Simulation summary

Task: estimate the PET-MAD-S 1.6 (machine-learned potential) result for tetragonal V₄CuRe₃As₄ in I4mm.
Answer: heat of formation -0.08 eV per atom

Task: estimate the PBEsol result for orthorhombic BaLaAu₄ in Cmmm.
Answer: volume per atom 25.4 Å3/atom

Q: What does SCAN+rVV10 give for tetragonal CaRhN in P4₂/mmc?
A: The electronic density of states near the Fermi level (within about 0.2 eV) is 0.418 states/eV per atom.

Q: What does HSE06+D3(BJ) give for trigonal HfPtS₂Se₂ in P3m1?
A: The calculated E_gap is 1.07 eV.

Q: What does PBEsol+SOC give for rhombohedral CuCrSe₂ in R3m (at 15 GPa)?
A: The electronic density of states near the Fermi level (within about 0.2 eV) is 0.265 states/eV per atom, the largest local magnetic moment (spin contribution) is 2.778 μ_B and the maximum magnitude of the site-projected orbital moment is 0.004 μ_B.

Q: What does r²SCAN give for V2C in R-3m (on the lattice of Mo2C)?
A: The lowest q = 0 optical phonon frequency ν_opt (minus sign if imaginary) is 212.1 1/cm.

Task: estimate the rev-vdW-DF2 result for Nb2Au in I4/mcm.
Answer: electronic density of states near the Fermi level (within about 0.2 eV) 0.985 states/eV per atom

Task: estimate the PBEsol result for tetragonal AgCuIn in I4mm.
Answer: unit-cell parameter a 3.318 Å, cell length c 8.975 Å, density 9.620 g/cc and ⟨d_NN⟩ 2.728 Å

Task: estimate the HSE06 result for trigonal W₃Se₄Te₂ in P3̄m1.
Answer: electronic density of states near the Fermi level (within about 0.2 eV) 0.218 states/eV per atom

Task: estimate the AM05 result for tetragonal LiCd₂GaTe₄ in I4̄2m.
Answer: volume per atom 32.1 Å3/atom

Q: What does r²SCAN give for LiRbKSb in F-43m?
A: The heat of formation is -0.28 eV per atom.

Task: estimate the AM05 result for hexagonal AgZnSn in P6₃mc.
Answer: volume per atom 22.6 Å3/atom

Task: estimate the PBEsol result for AgCu2Al in Ama2.
Answer: volume per atom 13.5 Å3/atom

Q: What does PBEsol give for trigonal TiZrV₂N₄ in P3m1?
A: The lowest q = 0 optical phonon frequency ν_opt (minus sign if imaginary) is 139.7 1/cm, the basal-plane ρ_e-ph at room temperature is 67.44 μΩ-cm, the phonon resistivity ρ_ph parallel to c at room temperature is 35.58 μΩ-cm, the electron-phonon coupling parameter is 0.827 and the 300 K electron mean free path is 2.615 nm.

Task: estimate the PBEsol result for monoclinic YSc₃Al₄Ge₄ in Cm.
Answer: electronic density of states near the Fermi level (within about 0.4 eV) 0.338 states/eV per atom

Q: What does r²SCAN give for rhombohedral Ca₃LaY₃O₉ in R3?
A: The lowest q = 0 optical phonon frequency ν_opt (minus sign if imaginary) is 75.91 1/cm, the orientationally averaged electronic relative permittivity ε_r,∞ is 3.681, the orientationally averaged refractive index in the long-wavelength limit is 1.919 and the refractive index difference n_e − n_o is -0.025.

Q: What does r²SCAN give for orthorhombic CoSi in Pnma (+1.2% biaxial strain in the (001) plane)?
A: The volume per atom is 11.5 Å3/atom.

Q: What does r²SCAN give for KAgGa2S4 in I-42m (remark: doubtful)?
A: The directionally averaged hole effective mass (harmonic mean) is 1.669 mₑ.

Task: estimate the HSE06 result for orthorhombic InAlB₂P₄ in Pmm2 (at 7.5 GPa).
Answer: volume per atom 15.7 Å3/atom

Task: estimate the LDA result for orthorhombic Zr₂TaNbGe₂ in Immm (+3% biaxial strain in the (001) plane).
Answer: electronic density of states near the Fermi level (within about 0.2 eV) 0.509 states/eV per atom, strain energy 33.96 meV per atom and ⟨σ_∥⟩ (tension positive) 9.237 GPa

Task: estimate the WC result for trigonal PdAuIn₂ in P3̄m1.
Answer: electronic density of states near the Fermi level (within about 0.2 eV) 0.423 states/eV per atom and ⟨v_F⟩ 9.174 10⁵ m/s

Q: What does mBEEF give for tetragonal HfTiTa₂Ge₂ in P4mm?
A: The calculated E_gap is 0.00 eV.

Q: What does HSE06 give for tetragonal In₂SSe₂ in I4₁md?
A: The calculated E_g (direct) is 2.355 eV.

Task: estimate the HSE06 result for monoclinic GaAl₃N₄ in C2/m (-3% biaxial strain in the (001) plane, other dimensions held).
Answer: calculated E_gap 4.91 eV
Measurements on Al0.75Ga0.25N (alloy, wurtzite, P63mc) find a band gap of 5.25 eV (film, 300 K, deep-UV photoluminescence).